First-principles data

Crystal	Symmetry	Case	lab value	Method	Remark	Result
NiCuC4N4	Cmcm	-	band gap = 2.7 eV (powder, diffuse reflectance edge)	DFT (LDA)	doubtful: the run may have ended in a false, metastable or unconverged electronic or spin state	calculated band gap 0.00 eV
Mn10PbSi	C2/m	-	-	DFT (PBEsol)	doubtful	volume 11.8 Å³ per atom
CsNO3	Pmmn	(100) in-plane biaxial strain of +2%	-	DFT (r2SCAN)	-	longest distance from N to its first shell of neighbours 1.258 Å; strain normal to the (100) plane -1.366 %
Sr2Sb2O2S3	C2/m	(001) in-plane biaxial strain of -2.4%	unstrained Sr2Sb2O2S3 (P21/c): band gap = 2.44 eV (powder, diffuse reflectance)	DD-RSH-CAM	-	calculated smallest direct gap 1.979 eV
KBrCl2	R-3m	-	-	hybrid DFT (HSE06)	-	volume 41.1 Å³ per atom
Zn2Cd3Se2Te3	Imm2	at 2 GPa	-	PBEsol+D3(BJ)	-	volume 27.7 Å³ per atom
Ti2Hf2CN3	Imm2	-	-	DFT (PBEsol)	-	density of states within about 0.2 eV of the Fermi level 0.326 states/eV per atom; shear modulus (Hill average) 187.9 GPa; Young's modulus (Hill average) 458.6 GPa; Poisson's ratio (Hill average) 0.220; longitudinal speed of sound in a polycrystal 7.276 km/s; transverse speed of sound in a polycrystal 4.358 km/s
Ga3AlSbN3	Pm	-	-	DFT (r2SCAN)	-	energy of formation -0.39 eV per atom
In4GaAsSb4	Imm2	-	-	DFT (r2SCAN)	-	lowest optical phonon at the zone centre (negative if imaginary) 36.34 cm⁻¹; mean lattice thermal conductivity at 300 K 10.59 W/(m K); mean lattice thermal conductivity at 300 K with a single isotope of each element 10.64 W/(m K)
Ti4IrAg	P4/mmm	at 8 GPa	-	hybrid DFT (HSE06)	-	lowest optical phonon at the zone centre (negative if imaginary) 96.00 cm⁻¹
TiPdP	P-62m	same cell size and shape as ScPdP	-	DFT (r2SCAN)	-	density of states within about 0.2 eV of the Fermi level 0.904 states/eV per atom
HfPt2	Cmcm	-	-	DFT (r2SCAN)	-	density 18.42 g/cm³; mean distance to the nearest neighbour 2.752 Å; lattice constant a 8.678 Å; lattice constant b 4.897 Å; lattice constant c 4.825 Å; mean distance from the Hf site to its 10 nearest neighbours 2.838 Å
Mo2PtAu	Cmmm	-	-	hybrid DFT (HSE06)	-	density of states within about 0.2 eV of the Fermi level 0.698 states/eV per atom; mean Fermi velocity 4.229 10⁵ m/s
CaMgInZn2	F222	-	-	DFT (PBEsol)	-	volume 21.6 Å³ per atom
Ca2MgO3	Immm	at 4.5 GPa	-	r²SCAN+D4	-	volume 11.9 Å³ per atom
In2TaAlB8	P6/mmm	-	-	hybrid DFT (HSE06)	-	energy of formation 0.03 eV per atom
W6PbGe2P3	Cmm2	-	-	DFT (r2SCAN)	-	energy of formation 0.14 eV per atom
AuZn2Al	I-4m2	-	-	DFT (PBEsol)	-	resistivity times mean free path, ρλ (in the basal plane) 7.093 10⁻¹⁶ Ω m²; resistivity times mean free path, ρλ (along c) 6.213 10⁻¹⁶ Ω m²
BaSrLa2F10	C2	-	-	HISS+SOC	doubtful: the cell and its end members may not have kept one structure	energy of mixing from BaLaF5 and SrLaF5 in the C2/c structure 2.618 meV/atom
SrSc3Zn2	P4/mmm	-	-	LDA (VWN)	-	density of states within about 0.2 eV of the Fermi level 1.448 states/eV per atom
SrLaZn3In	P3m1	-	-	vdW-DF2	-	energy of formation -0.43 eV per atom
TiCuAl4	I4/mmm	-	-	DFT (LDA)	-	density of states within about 0.2 eV of the Fermi level 0.947 states/eV per atom
dhcp Cu	-	-	-	MEAM (force field)	-	energy relative to the fcc structure 3.73 meV/atom
Cu2ZnSiSe4	I-42m	-	Cu2ZnSiSe4 (orthorhombic wurtz-stannite, Pmn21): density = 5.25 g/cm³ (calculated from X-ray cell)	hybrid DFT (HSE06)	-	lattice constant a 5.544 Å; lattice constant c 11.19 Å; density 5.181 g/cm³; mean distance to the nearest neighbour 2.355 Å; mean distance from Cu to its 4 nearest neighbours 2.422 Å